| Compound | Space group | Case | Method | Remark | Result | measured |
|---|---|---|---|---|---|---|
| AlIn2ScO6 | R3 | 10 GPa | PBEsol | - | lattice constant a 5.210 Å; lattice constant c 13.72 Å; ρ_calc 6.142 g cm⁻³; mean distance to the closest neighbouring atom 1.956 Å; minimum first-shell distance around O 1.885 Å; distance from oxygen to the furthest atom in its first coordination sphere 2.244 Å | - |
| NiAs-type MoN | P63/mmc | - | optB86b-vdW | - | mean atomic volume 9.9 Å³ per atom | MoN (P63mc): volume 10.01 Å³/atom (diffraction) |
| NiCo5Fe4 | P4/mmm | under uniaxial strain of -3% in the [100] direction | PBEsol | - | N(E) within ~0.2 eV of E_F 0.883 states/eV per atom; spin polarisation of the electronic states near the Fermi level -66.07 %; maximum local spin moment 2.672 Bohr magnetons; strain energy per atom 4.556 meV per atom; uniaxial stress σ (positive in tension) -4.636 GPa | - |
| SbAs | R3m | - | r2SCAN | - | N(E) within ~0.2 eV of E_F 0.073 states/eV per atom | - |
| cubic TiPbO3 | - | 6 GPa | LDA+SOC | - | computed band gap 1.54 eV | - |
| HgCd7Se8 | Cm | - | Stillinger-Weber (force field) | - | isotropic shear modulus μ (Hill approximation) 29.52 GPa; Hill Young's modulus E_H 74.75 GPa | - |
| BP | P-6m2 | (0001) in-plane biaxial strain of -2% | LDA (VWN) | doubtful: the k-points may have missed a band edge, or a crossing of bands | m_h* (harmonic average over directions) 0.180 mₑ | - |
| Zn3MgO4 | Cc | -3% (001) biaxial strain, out-of-plane dimension fixed | PET-OMat-S (machine-learned potential) | - | strain energy per atom 20.14 meV per atom; mean biaxial stress (tension positive) -9.179 GPa | - |
| orthorhombic Co2Si | - | - | PBEsol | - | lattice constant a 4.806 Å; lattice constant b 3.672 Å; lattice constant c 6.970 Å; ρ_calc 7.883 g cm⁻³; mean distance to the closest neighbouring atom 2.281 Å | a = 4.918, b = 3.738, c = 7.109 Å (diffraction, on the paper's own axes), density 7.28 g/cm³ (C37) |
| Ga2InAs3 | P3m1 | +1.6% (10-10) biaxial strain, out-of-plane dimension fixed | PBEsol | - | lowest q = 0 optical phonon frequency ν_opt (minus sign if imaginary) 44.60 cm^-1 | - |
| ScGa2BN4 | P-6m2 | - | RPBE | - | N(E) within ~0.2 eV of E_F 0.189 states/eV per atom | - |
| ZnCd3Se4 | Pm | - | HSE06@PBE | - | computed band gap 1.48 eV | - |
| Ag4Se3 | R-3m | - | RPBE | doubtful: it includes the strain energy of another functional's geometry | ΔH_f 0.10 eV per atom | - |
| GeBi2SeTe3 | - | atomically thin sheet | RPBE | doubtful | ionization energy 4.38 eV | - |
| VZrSr2O6 | P4/mmm | (001) in-plane biaxial strain of +3% | HSE06 | doubtful: the run may have ended in a false, metastable or unconverged electronic or spin state | maximum local spin moment 0.913 Bohr magnetons | - |
| AlW4Zr2Ta | P4/mmm | - | MACE-MPA-0 (machine-learned potential) | without LO-TO splitting | highest optical phonon frequency at Γ 238 cm^-1 | - |
| ScGe2TaO6 | Fm-3m | - | PBE | without LO-TO splitting | highest optical phonon frequency at Γ 881 cm^-1 | - |
| Ta5Al2C3 | R-3m | at 8 GPa | r2SCAN | - | N(E) within ~0.2 eV of E_F 0.152 states/eV per atom | - |
| BeLi2SiO4 | C2221 | (001) in-plane biaxial strain of -0.5% | PBE0@PBE | - | computed band gap 8.40 eV | - |
| YDy | P-6m2 | +2.4% strain along [0001], no Poisson relaxation | PET-OMat-S (machine-learned potential) | - | strain energy per atom 3.555 meV per atom; uniaxial stress σ (positive in tension) 1.468 GPa | - |
| TiHf2S3Se3 | Cm | +1.5% (001) biaxial strain, out-of-plane dimension fixed | PET-MAD-S 1.6+D3(BJ) (machine-learned potential) | - | strain energy per atom 4.600 meV per atom; mean biaxial stress (tension positive) 2.163 GPa | - |
| HgY | R-3m | - | PET-OMat-S (machine-learned potential) | - | isotropic shear modulus μ (Hill approximation) 22.52 GPa; Hill Young's modulus E_H 59.36 GPa; energy relative to the CsCl-type phase 134.7 meV per atom; ν_H 0.318; longitudinal acoustic velocity (polycrystalline average) 3.141 km/s; transverse sound velocity v_t of the polycrystalline aggregate 1.623 km/s | - |
| RuTiBa2O6 | P4/mmm | (001) in-plane biaxial strain of -0.5% | TPSS | doubtful | maximum local spin moment 0.710 Bohr magnetons | - |
| GeSi2O6 | C2 | +2.4% strain along [001], no Poisson relaxation | PBEsol | - | strain energy per atom 2.096 meV per atom; uniaxial stress σ (positive in tension) 2.241 GPa | - |
| TaNbMo2 | Pmmm | +1.5% shear strain between [010] and [001] | LDA | - | N(E) within ~0.2 eV of E_F 0.615 states/eV per atom; average v_F 7.231 10⁵ m/s; strain energy per atom 1.226 meV per atom; shearing stress (τ) 1.733 GPa | - |
| InAlBN3 | P3m1 | on the lattice of GaAlBN3 | HSEsol | - | computed lowest direct bandgap 2.767 eV | - |
| Ru6MoW | P-6m2 | (0001) in-plane biaxial strain of +1% | PBE | - | N(E) within ~0.2 eV of E_F 1.013 states/eV per atom | - |
| RuLaSr2O6 | R-3 | (11-20) in-plane biaxial strain of +3% | LAK | - | computed band gap 1.38 eV | - |
| Mg3SSe2 | P3m1 | - | PET-MAD-S 1.6+D3(BJ) (machine-learned potential) | - | ΔH_f -1.55 eV per atom | - |
| hcp Nb | - | - | PBE | - | mean atomic volume 18.6 Å³ per atom | Nb (Im-3m): volume 17.98 Å³/atom (diffraction) |
| Cd3PbSe4 | Cm | +2.4% (100) biaxial strain, out-of-plane dimension fixed | LDA | - | mean distance to the closest neighbouring atom 2.659 Å; minimum first-shell distance around Cd 2.597 Å; distance from cadmium to the furthest atom in its first coordination sphere 2.806 Å | - |
| K2Sn2Se5 | C2/c | at 3 GPa | LDA | - | CBM effective mass 0.35 mₑ | - |